Computed values

LDA predicts that Sn incorporated on the Ga sublattice in TaNiGa intermetallic [P31m] (1/9 substitution) has a density of states N(E) averaged over approximately E_F ± 0.4 eV of 0.636 states/eV per atom.
r2SCAN predicts that a (010) film of CaZr5N6 (about 15 Å thick ({110} on the underlying cubic axes)) has a work function φ of 2.6 eV.
r2SCAN gives the (010) surface of Ba2CaIn2Sb4 [C2/m] (10.2 Å film) a surface energy σ of 0.6 J m⁻².
PBEsol gives Be2Sn2P3Bi [P1] (remark: doubtful: it relaxed to a cell whose proportions differ from the given one's by over 8%) a volume per atom of 22 Å3/atom.
LDA predicts that Sn incorporated on the Fe sublattice in FeAl6 intermetallic [Cmcm] (dopant: Sn, 25%) has a density of states N(E) averaged over approximately E_F ± 0.4 eV of 0.441 states/eV per atom.
HSE06 predicts that Cd incorporated on the Zn sublattice in a sheet of SSeSnZn (1/9 substitution) (remark: doubtful) has an ionization potential of 6.2 eV.
PBEsol predicts that a (110) slab of TaPt5 intermetallic [C2/m] (film thickness 14.1 Å) has a work function φ of 5.4 eV.
r2SCAN gives F substituting for O (site 2 of 3) in HfTi3O8 [Immm] (1 in 32) (remark: doubtful) an energy of substitution of -0.5 eV.
PBEsol+SOC gives Te incorporated on the Br sublattice in C2NH8Br [P21/m] (1/4 substitution) (remark: doubtful: the moment doesn't fit the electron count, so bands are partly filled on this k-mesh) a total spin moment per cell of 0.853 Bohr magnetons, a largest local magnetic moment (spin contribution) of 0.347 Bohr magnetons and a magnitude of the largest atomic orbital magnetic moment of 0.213 Bohr magnetons.
HSE06 predicts that a (11-20) slab of ZrNbW2N4 (zirconium niobium tungsten nitride) [P-6m2] (film thickness 7.3 Å) has a work function φ of 4.0 eV.
HSE06 gives TaMoN (tantalum molybdenum nitride) [P4/nmm] a density of states N(E) averaged over approximately E_F ± 0.2 eV of 0.216 states/eV per atom.
HSE06 predicts that Pb incorporated on the Si sublattice in beta-N4Si3 (dopant: Pb, 8.33%) has an a-axis lattice constant of 7.708 Å, a unit-cell parameter c of 2.958 Å, a ⟨d⟩ from the doped site to its 4 NNs of 2.033 Å and a relative change in volume per atom of 5.235 %.
PBEsol predicts that Cr2HfVN4 (chromium hafnium vanadium nitride) [R3m] (remark: doubtful) has a lowest zone-center optical phonon frequency (negative if imaginary) of 104.8 cm^-1.
r2SCAN predicts that PdIn4 [P4/nbm] (remark: doubtful) has a volume per atom of 25 Å3/atom.
HSE12s predicts that Mg3Rh2Zn4 intermetallic [C2/m] has a density of states N(E) averaged over approximately E_F ± 0.2 eV of 0.282 states/eV per atom.
HSE06 predicts that Se substituting for O (next to 2 Al and 1 Ti) in Al4TiGeO10 [Amm2] (1 in 30) has a theoretical largest E_g near the Fermi energy of 3.401 eV and a theoretical HOMO-LUMO gap of 3.401 eV.
PET-MAD-S 1.6 (machine-learned potential) gives a (11-20) slab of ScHfN (scandium hafnium nitride) [P3m1] (film thickness 6.4 Å) a surface energy σ of 2.0 J m⁻².
SCAN+rVV10 gives NbW2CrN2 [P4mm] a magnetic moment per atom of 0.3 μB/atom.
OFR2 predicts that D019 InTi3 has a density of states N(E) averaged over approximately E_F ± 0.4 eV of 1.189 states/eV per atom.
r2SCAN+SOC predicts that Ca4Ag3PdZn2 [C2] (remark: doubtful: it includes the strain energy of another functional's geometry) has an E_mix (ref. Ca2Pd2Zn and Ca2Ag2Zn, both Immm) of 7.03 meV/atom.
r2SCAN gives a neutral Pd vacancy (site 3 of 4) in Hf2Pd9Bi [P4/mmm] (24-atom cell) a density of states N(E) averaged over approximately E_F ± 0.4 eV of 0.346 states/eV per atom.
In experiments on undoped ScVO4 (I41/amd), the optical gap is 3.49 eV (77 K, lowest band of the luminescence excitation spectrum). mTASK gives Nb incorporated on the vanadium sublattice in ScVO4 (scandium vanadium oxide) [Cmcm] (1/6 substitution) a theoretical largest E_g near the Fermi energy of 4.307 eV and a theoretical HOMO-LUMO gap of 4.307 eV.
r2SCAN gives a neutral missing Pd atom (next to 11 Pd and 1 Rh) in RhPd8 intermetallic [I4/mmm] (Rh-rich case, periodic cell with 27 atoms) an energy of formation of 1.4 eV.
As measured, AlCuSe2 (I-42d) has a band gap of 2.67 eV (chalcopyrite, 298 K). TASK predicts that chalcopyrite AlCuSe2 [I-42d] has a theoretical largest E_g near the Fermi energy of 2.344 eV and a theoretical HOMO-LUMO gap of 2.344 eV.
mBEEF gives B3CHf2 [Imm2] a density of states N(E) averaged over approximately E_F ± 0.4 eV of 0.265 states/eV per atom.
PBEsol gives V4CoNi4 intermetallic [I4/mmm] a volume per atom of 11 Å3/atom.
HISS gives Pt2Pd13 intermetallic [P-1] a density of states N(E) averaged over approximately E_F ± 0.4 eV of 1.198 states/eV per atom.
HSE06 gives a (001) slab of LiCaAs (lithium calcium arsenide) [P4/nmm] (film thickness 13.7 Å) an ionization potential of 2.9 eV.
LAK predicts that Ni4Zn3Ge (nickel zinc germanide) [Fmmm] has a volume per atom of 12 Å3/atom.
PBEsol gives a neutral Al-on-Cr antisite defect in V3Cr2Al2 intermetallic [R-3m] (calculated in a cell of 28 atoms) an average outward movement of the atoms coordinating the defect site of 0.088 Å and a largest displacement magnitude among host-lattice atoms of 0.149 Å.
SCAN0 gives SnSi15 (tin silicide) [Cm] a theoretical largest E_g near the Fermi energy of 1.125 eV and a theoretical HOMO-LUMO gap of 1.125 eV.
HSE06 predicts that a (11-20) slab of CFeN2 [P63/mmc] (film thickness 7.6 Å) (remark: not the ground state; doubtful) has a CBM depth below vacuum of 3.1 eV.